At the HSE06 hybrid DFT level, the neutral Ga vacancy (VGa) in hexagonal GaZr4N3 in P6_3/mmc, #194 (48-atom cell) shows a DOS near E_F (about ±0.4 eV) of 0.267 states/eV per atom. At the DFT (PBEsol) level, orthorhombic Bi4Mg2EuSr in Cmcm, #63 shows an avg. distance from Sr to its 12 NNs of 3.582 angstrom. According to HSE06 hybrid DFT, tetragonal YLa2Mg in I-4m2, #119 has a DOS near E_F (about ±0.4 eV) of 1.216 states/eV per atom. In experiments on undoped TiSrO3 (perovskite, I4/mcm), the band gap is 3.26 eV (single crystal, 3 K, optical absorption). At the DD-r2SCANH level, an In atom occupying a Sr lattice site (InSr) in antiferrodistortive TiSrO3 (1 in 8) (remark: doubtful: the cell's symmetry or starting geometry may have kept it from a lower structure) shows a calculated maximum gap around the Fermi energy of 3.666 eV, a calculated energy gap between occupied and unoccupied states of 0.000 eV, a net spin magnetic moment per cell of 0.250 μ_B and a maximum spin magnetic moment on a single atom of 0.028 μ_B. At the HSE06 hybrid DFT level, WRu2Ir in Cmcm shows a formation enthalpy of -0.31 eV per atom. According to r2SCAN meta-GGA, Hf substituting for Pb in tetragonal PbTiO3 in P4mm (1 in 8) has a lattice parameter along the a axis of 3.819 angstrom, a c-axis lattice parameter of 4.509 angstrom, a mean dopant–neighbour distance over the 8 closest atoms of 2.251 angstrom and a change in cell volume per atom of -0.693 %. According to DFT (PBEsol), rhombohedral AgLaSeTe (11-20) in R-3m, #166 (11.8 Å film) has an E_vac − E_VBM of 4.54 eV. According to DFT (PBEsol), a neutral Al antisite on the In site (AlIn) (site 1 of 3) in rhombohedral Al5In3PAs7 in R3m, #160 (48-atom cell) (remark: doubtful: it relaxed to a cell whose proportions differ from the given one's by over 8%) has a calculated maximum gap around the Fermi energy of 0.726 eV and a calculated energy gap between occupied and unoccupied states of 0.726 eV. According to r2SCAN meta-GGA, Hf3TiIn in Cmcm has a lattice parameter along the a axis of 4.153 angstrom, a lattice constant b of 22.96 angstrom, a c-axis lattice parameter of 4.402 angstrom, a crystal density of 11.05 g/cm3, a mean nearest-neighbour distance of 2.994 angstrom and a shortest interatomic contact of 2.959 angstrom. At the HSE06 hybrid DFT level, a Ru atom occupying a Ti lattice site (RuTi) in rhombohedral TiBaO3 (1 in 9) shows a calculated energy gap between occupied and unoccupied states of 1.634 eV, a net spin magnetic moment per cell of 2 μ_B and a maximum spin magnetic moment on a single atom of 1.505 μ_B. At the HSE06 hybrid DFT level, the (110) surface of Sr2MgAu in P4/mmm (10.8 Å film) shows a work function of 2.58 eV. At the PET-MAD-S 1.6 (machine-learned potential) level, tetragonal Ga2AuCuTa8 in P422, #89 shows an average volume per atom of 16.9 A^3/atom.